DFT results

Boltzmann equation in PET-MAD, on a structure that the potential relaxed and DFT didn't predicts that LiYF4 (P4/nbm) (temperature: 300) has a coherence fraction κ$_{C}$/κ$_{L}$ at 300 K (MLIP, BTE) of 7.00 %, a Γ$_{4ph}$/Γ$_{total}$ of heat-carrying modes (300 K, BTE, ML potential) of 6.0 %, a Λ at κ$_{cum}$/κ$_{L}$ = 0.5 (MLP-based phonon BTE, 300 K) of 17.4 nm, a κ$_{ph}$(300 K) along a from Boltzmann transport with a machine-learned force field of 9.16 W/mK, a lattice thermal conductivity κ$_{b}$ at 300 K from BTE calculations with an ML potential of 9.16 W/mK and a c-axis lattice thermal conductivity at 300 K from the Boltzmann transport equation with a machine-learned potential of 4.51 W/mK. When LiYF4 (I41/a) is measured, the thermal conductivity is 5.3 W/(m K) (in the basal plane, 300 K). When LiYF4 (I41/a) is measured, the thermal conductivity is 5.8 W/(m K) (single crystal, along c). Boltzmann equation in PET-MAD, on a structure that the potential relaxed and DFT didn't predicts that AlTaO4 (I41md) (temperature: 300) has a coherence fraction κ$_{C}$/κ$_{L}$ at 300 K (MLIP, BTE) of 5.06 %, a Γ$_{4ph}$/Γ$_{total}$ of heat-carrying modes (300 K, BTE, ML potential) of 4.5 %, a Λ at κ$_{cum}$/κ$_{L}$ = 0.5 (MLP-based phonon BTE, 300 K) of 44.2 nm, a κ$_{ph}$(300 K) along a from Boltzmann transport with a machine-learned force field of 11.00 W/mK, a lattice thermal conductivity κ$_{b}$ at 300 K from BTE calculations with an ML potential of 11.00 W/mK and a c-axis lattice thermal conductivity at 300 K from the Boltzmann transport equation with a machine-learned potential of 14.53 W/mK. In experiments on AlTaO4 (C2/m), the thermal conductivity is 3.9 W/(m K) (polycrystal, 94.5% dense, 298 K, laser flash with DSC heat capacity). Boltzmann equation in PET-MAD, on a structure that the potential relaxed and DFT didn't predicts that Zr$_{15}$Mg$_{4}$O$_{34}$ (No. 2) (temperature: 300) has a coherence fraction κ$_{C}$/κ$_{L}$ at 300 K (MLIP, BTE) of 66.88 %, a Γ$_{4ph}$/Γ$_{total}$ of heat-carrying modes (300 K, BTE, ML potential) of 7.4 %, a Λ at κ$_{cum}$/κ$_{L}$ = 0.5 (MLP-based phonon BTE, 300 K) of 1.6 nm, a κ$_{ph}$(300 K) along a from Boltzmann transport with a machine-learned force field of 1.67 W/mK, a lattice thermal conductivity κ$_{b}$ at 300 K from BTE calculations with an ML potential of 1.62 W/mK and a c-axis lattice thermal conductivity at 300 K from the Boltzmann transport equation with a machine-learned potential of 1.65 W/mK. Boltzmann equation in PET-MAD, on a structure that the potential relaxed and DFT didn't predicts that sodium chromate (No. 227) (temperature: 300) has a coherence fraction κ$_{C}$/κ$_{L}$ at 300 K (MLIP, BTE) of 18.92 %, a Γ$_{4ph}$/Γ$_{total}$ of heat-carrying modes (300 K, BTE, ML potential) of 16.6 %, a Λ at κ$_{cum}$/κ$_{L}$ = 0.5 (MLP-based phonon BTE, 300 K) of 7.1 nm, a κ$_{ph}$(300 K) along a from Boltzmann transport with a machine-learned force field of 2.24 W/mK, a lattice thermal conductivity κ$_{b}$ at 300 K from BTE calculations with an ML potential of 2.24 W/mK and a c-axis lattice thermal conductivity at 300 K from the Boltzmann transport equation with a machine-learned potential of 2.24 W/mK. Boltzmann equation in PET-MAD, on a structure that the potential relaxed and DFT didn't predicts that silver aluminum telluride (No. 122) (temperature: 300) has a coherence fraction κ$_{C}$/κ$_{L}$ at 300 K (MLIP, BTE) of 3.25 %, a Γ$_{4ph}$/Γ$_{total}$ of heat-carrying modes (300 K, BTE, ML potential) of 21.6 %, a Λ at κ$_{cum}$/κ$_{L}$ = 0.5 (MLP-based phonon BTE, 300 K) of 94.3 nm, a κ$_{ph}$(300 K) along a from Boltzmann transport with a machine-learned force field of 2.44 W/mK, a lattice thermal conductivity κ$_{b}$ at 300 K from BTE calculations with an ML potential of 2.44 W/mK and a c-axis lattice thermal conductivity at 300 K from the Boltzmann transport equation with a machine-learned potential of 2.29 W/mK. Boltzmann equation in PET-MAD, on a structure that the potential relaxed and DFT didn't gives VCu$_{2}$LiSe$_{4}$ (No. 111) (temperature: 300) a coherence fraction κ$_{C}$/κ$_{L}$ at 300 K (MLIP, BTE) of 1.01 %, a Γ$_{4ph}$/Γ$_{total}$ of heat-carrying modes (300 K, BTE, ML potential) of 16.7 %, a Λ at κ$_{cum}$/κ$_{L}$ = 0.5 (MLP-based phonon BTE, 300 K) of 72.7 nm, a κ$_{ph}$(300 K) along a from Boltzmann transport with a machine-learned force field of 7.26 W/mK, a lattice thermal conductivity κ$_{b}$ at 300 K from BTE calculations with an ML potential of 7.26 W/mK and a c-axis lattice thermal conductivity at 300 K from the Boltzmann transport equation with a machine-learned potential of 2.29 W/mK. Boltzmann equation in PET-MAD, on a structure that the potential relaxed and DFT didn't gives PdSi2O6 (P-31m) (temperature: 300) a coherence fraction κ$_{C}$/κ$_{L}$ at 300 K (MLIP, BTE) of 1.09 %, a Γ$_{4ph}$/Γ$_{total}$ of heat-carrying modes (300 K, BTE, ML potential) of 1.4 %, a Λ at κ$_{cum}$/κ$_{L}$ = 0.5 (MLP-based phonon BTE, 300 K) of 80.8 nm, a κ$_{ph}$(300 K) along a from Boltzmann transport with a machine-learned force field of 53.05 W/mK, a lattice thermal conductivity κ$_{b}$ at 300 K from BTE calculations with an ML potential of 53.05 W/mK and a c-axis lattice thermal conductivity at 300 K from the Boltzmann transport equation with a machine-learned potential of 53.87 W/mK. Boltzmann equation in PET-OMat, on a structure that the potential relaxed and DFT didn't gives V$_{2}$HfBaO$_{6}$ (No. 36) (temperature: 300) a coherence fraction κ$_{C}$/κ$_{L}$ at 300 K (MLIP, BTE) of 10.55 %, a Γ$_{4ph}$/Γ$_{total}$ of heat-carrying modes (300 K, BTE, ML potential) of 6.4 %, a Λ at κ$_{cum}$/κ$_{L}$ = 0.5 (MLP-based phonon BTE, 300 K) of 12.2 nm, a κ$_{ph}$(300 K) along a from Boltzmann transport with a machine-learned force field of 3.35 W/mK, a lattice thermal conductivity κ$_{b}$ at 300 K from BTE calculations with an ML potential of 3.01 W/mK and a c-axis lattice thermal conductivity at 300 K from the Boltzmann transport equation with a machine-learned potential of 1.78 W/mK. Boltzmann equation in PET-MAD, on a structure that the potential relaxed and DFT didn't predicts that Mg2Mo3O8 (P63mc) (temperature: 300) has a coherence fraction κ$_{C}$/κ$_{L}$ at 300 K (MLIP, BTE) of 2.12 %, a Γ$_{4ph}$/Γ$_{total}$ of heat-carrying modes (300 K, BTE, ML potential) of 2.8 %, a Λ at κ$_{cum}$/κ$_{L}$ = 0.5 (MLP-based phonon BTE, 300 K) of 72.3 nm, a κ$_{ph}$(300 K) along a from Boltzmann transport with a machine-learned force field of 19.61 W/mK, a lattice thermal conductivity κ$_{b}$ at 300 K from BTE calculations with an ML potential of 19.61 W/mK and a c-axis lattice thermal conductivity at 300 K from the Boltzmann transport equation with a machine-learned potential of 9.42 W/mK. Boltzmann equation in PET-MAD, on a structure that the potential relaxed and DFT didn't predicts that LuTaO4 (P2/c) (temperature: 300) has a coherence fraction κ$_{C}$/κ$_{L}$ at 300 K (MLIP, BTE) of 6.19 %, a Γ$_{4ph}$/Γ$_{total}$ of heat-carrying modes (300 K, BTE, ML potential) of 4.0 %, a Λ at κ$_{cum}$/κ$_{L}$ = 0.5 (MLP-based phonon BTE, 300 K) of 18.2 nm, a κ$_{ph}$(300 K) along a from Boltzmann transport with a machine-learned force field of 6.26 W/mK, a lattice thermal conductivity κ$_{b}$ at 300 K from BTE calculations with an ML potential of 3.29 W/mK and a c-axis lattice thermal conductivity at 300 K from the Boltzmann transport equation with a machine-learned potential of 6.96 W/mK. Boltzmann equation in PET-MAD, on a structure that the potential relaxed and DFT didn't predicts that Cu$_{2}$CaO$_{4}$ (No. 88) (temperature: 300) has a coherence fraction κ$_{C}$/κ$_{L}$ at 300 K (MLIP, BTE) of 2.44 %, a Γ$_{4ph}$/Γ$_{total}$ of heat-carrying modes (300 K, BTE, ML potential) of 4.0 %, a Λ at κ$_{cum}$/κ$_{L}$ = 0.5 (MLP-based phonon BTE, 300 K) of 50.7 nm, a κ$_{ph}$(300 K) along a from Boltzmann transport with a machine-learned force field of 12.93 W/mK, a lattice thermal conductivity κ$_{b}$ at 300 K from BTE calculations with an ML potential of 12.93 W/mK and a c-axis lattice thermal conductivity at 300 K from the Boltzmann transport equation with a machine-learned potential of 15.51 W/mK. Boltzmann equation in PET-MAD, on a structure that the potential relaxed and DFT didn't predicts that Ga$_{2}$Sc$_{2}$PbCaSr$_{2}$O$_{10}$ (No. 1) (temperature: 300) has a coherence fraction κ$_{C}$/κ$_{L}$ at 300 K (MLIP, BTE) of 46.45 %, a Γ$_{4ph}$/Γ$_{total}$ of heat-carrying modes (300 K, BTE, ML potential) of 11.1 %, a Λ at κ$_{cum}$/κ$_{L}$ = 0.5 (MLP-based phonon BTE, 300 K) of 1.9 nm, a κ$_{ph}$(300 K) along a from Boltzmann transport with a machine-learned force field of 1.54 W/mK, a lattice thermal conductivity κ$_{b}$ at 300 K from BTE calculations with an ML potential of 1.51 W/mK and a c-axis lattice thermal conductivity at 300 K from the Boltzmann transport equation with a machine-learned potential of 1.49 W/mK. Boltzmann equation in PET-MAD, on a structure that the potential relaxed and DFT didn't predicts that Mg$_{4}$YKSe$_{4}$S$_{2}$ (No. 164) (temperature: 300) has a coherence fraction κ$_{C}$/κ$_{L}$ at 300 K (MLIP, BTE) of 2.00 %, a Γ$_{4ph}$/Γ$_{total}$ of heat-carrying modes (300 K, BTE, ML potential) of 12.0 %, a Λ at κ$_{cum}$/κ$_{L}$ = 0.5 (MLP-based phonon BTE, 300 K) of 31.0 nm, a κ$_{ph}$(300 K) along a from Boltzmann transport with a machine-learned force field of 9.55 W/mK, a lattice thermal conductivity κ$_{b}$ at 300 K from BTE calculations with an ML potential of 9.55 W/mK and a c-axis lattice thermal conductivity at 300 K from the Boltzmann transport equation with a machine-learned potential of 2.01 W/mK. Boltzmann equation in PET-MAD, on a structure that the potential relaxed and DFT didn't predicts that NiCoAcBaC$_{4}$ (No. 76) (temperature: 300) has a coherence fraction κ$_{C}$/κ$_{L}$ at 300 K (MLIP, BTE) of 15.63 %, a Γ$_{4ph}$/Γ$_{total}$ of heat-carrying modes (300 K, BTE, ML potential) of 10.2 %, a Λ at κ$_{cum}$/κ$_{L}$ = 0.5 (MLP-based phonon BTE, 300 K) of 25.8 nm, a κ$_{ph}$(300 K) along a from Boltzmann transport with a machine-learned force field of 1.59 W/mK, a lattice thermal conductivity κ$_{b}$ at 300 K from BTE calculations with an ML potential of 1.59 W/mK and a c-axis lattice thermal conductivity at 300 K from the Boltzmann transport equation with a machine-learned potential of 1.27 W/mK. Boltzmann equation in PET-MAD, on a structure that the potential relaxed and DFT didn't gives HfY$_{2}$Lu$_{2}$Ge$_{2}$O$_{12}$ (No. 12) (temperature: 300) a coherence fraction κ$_{C}$/κ$_{L}$ at 300 K (MLIP, BTE) of 4.47 %, a Γ$_{4ph}$/Γ$_{total}$ of heat-carrying modes (300 K, BTE, ML potential) of 2.7 %, a Λ at κ$_{cum}$/κ$_{L}$ = 0.5 (MLP-based phonon BTE, 300 K) of 76.6 nm, a κ$_{ph}$(300 K) along a from Boltzmann transport with a machine-learned force field of 11.82 W/mK, a lattice thermal conductivity κ$_{b}$ at 300 K from BTE calculations with an ML potential of 11.19 W/mK and a c-axis lattice thermal conductivity at 300 K from the Boltzmann transport equation with a machine-learned potential of 8.46 W/mK. Boltzmann equation in PET-MAD, on a structure that the potential relaxed and DFT didn't gives Pt$_{2}$Y$_{2}$O$_{7}$ (No. 227) (temperature: 300) a coherence fraction κ$_{C}$/κ$_{L}$ at 300 K (MLIP, BTE) of 2.67 %, a Γ$_{4ph}$/Γ$_{total}$ of heat-carrying modes (300 K, BTE, ML potential) of 4.3 %, a Λ at κ$_{cum}$/κ$_{L}$ = 0.5 (MLP-based phonon BTE, 300 K) of 177.1 nm, a κ$_{ph}$(300 K) along a from Boltzmann transport with a machine-learned force field of 21.22 W/mK, a lattice thermal conductivity κ$_{b}$ at 300 K from BTE calculations with an ML potential of 21.22 W/mK and a c-axis lattice thermal conductivity at 300 K from the Boltzmann transport equation with a machine-learned potential of 21.22 W/mK. Boltzmann equation in PET-MAD, on a structure that the potential relaxed and DFT didn't predicts that HgP$_{2}$ (No. 33) (temperature: 300) has a coherence fraction κ$_{C}$/κ$_{L}$ at 300 K (MLIP, BTE) of 5.13 %, a Γ$_{4ph}$/Γ$_{total}$ of heat-carrying modes (300 K, BTE, ML potential) of 13.8 %, a Λ at κ$_{cum}$/κ$_{L}$ = 0.5 (MLP-based phonon BTE, 300 K) of 42.6 nm, a κ$_{ph}$(300 K) along a from Boltzmann transport with a machine-learned force field of 1.24 W/mK, a lattice thermal conductivity κ$_{b}$ at 300 K from BTE calculations with an ML potential of 1.09 W/mK and a c-axis lattice thermal conductivity at 300 K from the Boltzmann transport equation with a machine-learned potential of 1.56 W/mK. Boltzmann equation in PET-MAD, on a structure that the potential relaxed and DFT didn't predicts that germanium disulfide (No. 137) (temperature: 300) has a coherence fraction κ$_{C}$/κ$_{L}$ at 300 K (MLIP, BTE) of 1.00 %, a Γ$_{4ph}$/Γ$_{total}$ of heat-carrying modes (300 K, BTE, ML potential) of 7.0 %, a Λ at κ$_{cum}$/κ$_{L}$ = 0.5 (MLP-based phonon BTE, 300 K) of 54.2 nm, a κ$_{ph}$(300 K) along a from Boltzmann transport with a machine-learned force field of 35.83 W/mK, a lattice thermal conductivity κ$_{b}$ at 300 K from BTE calculations with an ML potential of 35.83 W/mK and a c-axis lattice thermal conductivity at 300 K from the Boltzmann transport equation with a machine-learned potential of 0.47 W/mK. Boltzmann equation in PET-MAD, on a structure that the potential relaxed and DFT didn't gives TiAuGa (F-43m) (temperature: 300) a coherence fraction κ$_{C}$/κ$_{L}$ at 300 K (MLIP, BTE) of 2.00 %, a Γ$_{4ph}$/Γ$_{total}$ of heat-carrying modes (300 K, BTE, ML potential) of 8.0 %, a Λ at κ$_{cum}$/κ$_{L}$ = 0.5 (MLP-based phonon BTE, 300 K) of 157.6 nm, a κ$_{ph}$(300 K) along a from Boltzmann transport with a machine-learned force field of 15.36 W/mK, a lattice thermal conductivity κ$_{b}$ at 300 K from BTE calculations with an ML potential of 15.36 W/mK and a c-axis lattice thermal conductivity at 300 K from the Boltzmann transport equation with a machine-learned potential of 15.36 W/mK. Boltzmann equation in PET-MAD, on a structure that the potential relaxed and DFT didn't gives SnMgAg$_{2}$Se$_{4}$ (No. 82) (temperature: 300) a coherence fraction κ$_{C}$/κ$_{L}$ at 300 K (MLIP, BTE) of 21.74 %, a Γ$_{4ph}$/Γ$_{total}$ of heat-carrying modes (300 K, BTE, ML potential) of 37.7 %, a Λ at κ$_{cum}$/κ$_{L}$ = 0.5 (MLP-based phonon BTE, 300 K) of 10.0 nm, a κ$_{ph}$(300 K) along a from Boltzmann transport with a machine-learned force field of 0.56 W/mK, a lattice thermal conductivity κ$_{b}$ at 300 K from BTE calculations with an ML potential of 0.56 W/mK and a c-axis lattice thermal conductivity at 300 K from the Boltzmann transport equation with a machine-learned potential of 0.46 W/mK. Boltzmann equation in PET-MAD, on a structure that the potential relaxed and DFT didn't gives CaBa$_{2}$Sb$_{2}$ (No. 62) (temperature: 300) a coherence fraction κ$_{C}$/κ$_{L}$ at 300 K (MLIP, BTE) of 33.00 %, a Γ$_{4ph}$/Γ$_{total}$ of heat-carrying modes (300 K, BTE, ML potential) of 15.0 %, a Λ at κ$_{cum}$/κ$_{L}$ = 0.5 (MLP-based phonon BTE, 300 K) of 5.4 nm, a κ$_{ph}$(300 K) along a from Boltzmann transport with a machine-learned force field of 0.36 W/mK, a lattice thermal conductivity κ$_{b}$ at 300 K from BTE calculations with an ML potential of 0.57 W/mK and a c-axis lattice thermal conductivity at 300 K from the Boltzmann transport equation with a machine-learned potential of 0.46 W/mK. Boltzmann equation in PET-MAD, on a structure that the potential relaxed and DFT didn't predicts that ZnTeO4 (Cmmm) (temperature: 300) has a coherence fraction κ$_{C}$/κ$_{L}$ at 300 K (MLIP, BTE) of 1.97 %, a Γ$_{4ph}$/Γ$_{total}$ of heat-carrying modes (300 K, BTE, ML potential) of 17.5 %, a Λ at κ$_{cum}$/κ$_{L}$ = 0.5 (MLP-based phonon BTE, 300 K) of 39.3 nm, a κ$_{ph}$(300 K) along a from Boltzmann transport with a machine-learned force field of 14.72 W/mK, a lattice thermal conductivity κ$_{b}$ at 300 K from BTE calculations with an ML potential of 4.88 W/mK and a c-axis lattice thermal conductivity at 300 K from the Boltzmann transport equation with a machine-learned potential of 22.82 W/mK. Boltzmann equation in PET-MAD, on a structure that the potential relaxed and DFT didn't predicts that CaCsP (No. 129) (temperature: 300) has a coherence fraction κ$_{C}$/κ$_{L}$ at 300 K (MLIP, BTE) of 3.54 %, a Γ$_{4ph}$/Γ$_{total}$ of heat-carrying modes (300 K, BTE, ML potential) of 14.3 %, a Λ at κ$_{cum}$/κ$_{L}$ = 0.5 (MLP-based phonon BTE, 300 K) of 7.9 nm, a κ$_{ph}$(300 K) along a from Boltzmann transport with a machine-learned force field of 3.14 W/mK, a lattice thermal conductivity κ$_{b}$ at 300 K from BTE calculations with an ML potential of 3.14 W/mK and a c-axis lattice thermal conductivity at 300 K from the Boltzmann transport equation with a machine-learned potential of 1.03 W/mK. Boltzmann equation in PET-MAD, on a structure that the potential relaxed and DFT didn't gives YGe$_{2}$Si$_{6}$O (No. 166) (temperature: 300) a coherence fraction κ$_{C}$/κ$_{L}$ at 300 K (MLIP, BTE) of 2.43 %, a Γ$_{4ph}$/Γ$_{total}$ of heat-carrying modes (300 K, BTE, ML potential) of 6.4 %, a Λ at κ$_{cum}$/κ$_{L}$ = 0.5 (MLP-based phonon BTE, 300 K) of 56.6 nm, a κ$_{ph}$(300 K) along a from Boltzmann transport with a machine-learned force field of 29.37 W/mK, a lattice thermal conductivity κ$_{b}$ at 300 K from BTE calculations with an ML potential of 29.37 W/mK and a c-axis lattice thermal conductivity at 300 K from the Boltzmann transport equation with a machine-learned potential of 7.58 W/mK.